## monoclinic Ni2Pd2GeSi3 in Pm
GGA-PBEsol results
length of lattice vector a: 5.408 Å
unit-cell edge length b: 3.407 Å
unit-cell edge length c: 5.886 Å
mass density: 7.459 g cm⁻³
mean nearest-neighbour distance: 2.345 Å
lattice parameter β (conventional cell): 90.48 degrees

## tetragonal ReTlS4 in I41/amd
WC results
hole effective mass mh* harmonically averaged over directions: 0.776 m_0

## orthorhombic NbZrHf2N4 in Cmmm, under uniaxial strain of -1.5% in the [001] direction
r²SCAN results
DOS within ~0.2 eV of EF: 0.351 states/eV per atom
strain energy per atom: 3.030 meV atom⁻¹
uniaxial stress (+ tensile, − compressive): -5.737 GPa

## SC16 GaAs in Pa-3
GGA-PBEsol results
G_VRH: 44.02 GPa
VRH-averaged elastic modulus E: 108.7 GPa
C11: 123.7 GPa
C12: 40.33 GPa
C44: 45.63 GPa
empirical-model Hv: 6.646 GPa
expt.: GaAs (F-43m): shear modulus 46.6 GPa, Young's modulus 117 GPa; GaAs (phase not stated): Knoop hardness 750 kgf/mm², or 7.35 GPa (single crystal, 25 g indentation load)

## trigonal NbSi3C4 in P3m1
GFN1-xTB (tight binding) results
DOS within ~0.2 eV of EF: 0.593 states/eV per atom
G_VRH: 83.35 GPa
VRH-averaged elastic modulus E: 215.2 GPa
C11: 314.2 GPa
C12: 119.2 GPa
C13: 85.45 GPa

## orthorhombic TiZrPb2O6 in Pmm2
DFT-LDA results
remark: doubtful
hole effective mass mh* harmonically averaged over directions: 0.534 m_0

## tetragonal TiBaO3 in P4mm, pressurized to 7.5 GPa
rigid-ion Morse (force field) results
remark: doubtful; without LO-TO splitting
highest phonon wavenumber at q = 0 (without LO–TO splitting): 680 cm^-1
expt.: TiBaO3 (tetragonal perovskite, P4mm) at ambient pressure: highest zone-centre phonon 520 cm⁻¹ (powder, 300 K, Raman spectroscopy)

## tetragonal LaCsSb2O7 in P4/mmm
SevenNet-l3i5 (machine-learned potential) results
C44: 21.11 GPa
Poisson's ratio (Voigt–Reuss–Hill average): 0.275
polycrystalline P-wave velocity: 4.615 km/s
transverse acoustic velocity vT in polycrystalline form: 2.572 km/s
θD from the mean sound velocity: 335.7 K

## orthorhombic TiPbO3 in Amm2
GGA-PBEsol results
wavenumber of the lowest-lying optical phonon at the Brillouin zone centre (negative if imaginary): 54.19 cm^-1
mean electronic dielectric constant ε∞: 7.540
n_avg (long-wavelength limit, mean over directions): 2.746
expt.: TiPbO3 (P4mm): electronic permittivity 7 (300 K), refractive index 2.6977 (at 589 nm)

## ilmenite-type BiNaO3
HSE06@PBE results
calculated E_gap: 2.69 eV
expt.: band gap 2.6 eV

## tetragonal Ag3Fe3Sb2 in P4mm
MACE-MPA-0 (machine-learned potential) results
wavenumber of the lowest-lying optical phonon at the Brillouin zone centre (negative if imaginary): 39.39 cm^-1

## orthorhombic CuNiY2Mg in Cmmm
PET-OMat-S (machine-learned potential) results
volume: 21.0 Å3/atom

## ScIn2GaO6 in R3
GGA-PBE results
formation energy: -2.06 eV/atom

## cubic HfN in Fm-3m, constrained to the InN lattice
PET-OMat-S (machine-learned potential) results
polycrystalline P-wave velocity: 4.857 km/s
transverse acoustic velocity vT in polycrystalline form: 2.792 km/s
θD from the mean sound velocity: 391.6 K
expt.: unstrained HfN (B1, Fm-3m): Debye temperature 421 K (calorimetric, computed per mole of metal atoms, not per mole of all atoms, low-temperature specific heat)

## orthorhombic V2Ti2ZrN5 in Immm, -0.5% biaxial strain parallel to (001)
GGA-PBE results
length of lattice vector a: 3.016 Å
unit-cell edge length b: 4.284 Å
unit-cell edge length c: 15.10 Å
mass density: 6.108 g cm⁻³
mean nearest-neighbour distance: 2.090 Å
d_min(Ti–first shell): 2.076 Å

## zinc-blende Si0.5Ge0.5
PW91 results
calculated direct gap Eg,dir: 1.442 eV

## monoclinic Ti2V2Si3Pd in Pm, under uniaxial strain of -1% in the [001] direction
r²SCAN results
length of lattice vector a: 5.140 Å
unit-cell edge length b: 3.615 Å
unit-cell edge length c: 6.265 Å
mass density: 5.550 g cm⁻³
mean nearest-neighbour distance: 2.461 Å
d_min(Pd–first shell): 2.357 Å

## rhombohedral Hg3Cd5S7Se in R3m
Stillinger-Weber (force field) results
C44: 29.82 GPa
Poisson's ratio (Voigt–Reuss–Hill average): 0.273
polycrystalline P-wave velocity: 4.196 km/s
transverse acoustic velocity vT in polycrystalline form: 2.344 km/s
θD from the mean sound velocity: 264.7 K

## Pt2GeSi in P4mm
GGA-PBEsol results
mass density: 13.55 g cm⁻³
mean nearest-neighbour distance: 2.477 Å
length of lattice vector a: 3.468 Å
unit-cell edge length c: 5.002 Å
average of the 10 shortest interatomic distances from the Pt site: 2.731 Å

## orthorhombic GeCP2H5I3 in Amm2, constrained to the SnCP2H5I3 lattice
r²SCAN results
average electron effective mass: 0.41 m_0

## hexagonal CuCo in P-6m2
GGA-PBEsol results
DOS within ~0.2 eV of EF: 1.035 states/eV per atom
mean Fermi speed: 3.120 10⁵ m/s
degree of spin polarisation around EF: -67.28 %
maximum local spin moment: 1.618 μB

## hexagonal Pt4GeV in P-6m2, -2.4% biaxial strain parallel to (0001)
r²SCAN results
calculated E_gap: 0.00 eV

## trigonal PbSnSSe in P3m1, constrained to the ZnPbSSe lattice
r2SCAN+rVV10 results
calculated E_gap: 0.00 eV

## rhombohedral Pb3Ge2 in R-3m
DFT-LDA results
formation energy: 0.23 eV/atom